Simulation summary

| Formula | Space group | experimental value | Theory | Result |
|---|---|---|---|---|
| α-GaAgO₂ | - | GaAgO2 (β, Pna21): band gap 2.1 eV | HSE06 | computed smallest direct gap 3.47 eV |
| AgYO₂ | R-3m, rhombohedral | - | r²SCAN | computed smallest direct gap 3.53 eV |
| CdAg₂SiSeS₃ | Cm, monoclinic | - | HSE06 | computed smallest direct gap 1.99 eV; ρ 4.74 g/cc; E_hull (compound itself excluded from the hull) 25 meV atom⁻¹ |
| Ta2SbO6F | Imma | - | HSE06 | computed smallest direct gap 3.53 eV; computed band gap with SOC 3.29 eV |
| rock salt CaTe | Fm-3m, cubic | optical gap 4.1 eV | HSE06 | computed smallest direct gap 3.53 eV; computed band gap with SOC 2.03 eV |
| Mg₃Rb₂H₈ | C2/m, monoclinic | - | HSE06 | computed smallest direct gap 4.37 eV |
| Co₃Rb₈O₈ | C2/m, monoclinic | - | r²SCAN | computed smallest direct gap 0.62 eV; computed band gap with SOC 0.62 eV |
| SrGd2O4 | Pnma | - | r²SCAN | computed smallest direct gap 3.98 eV |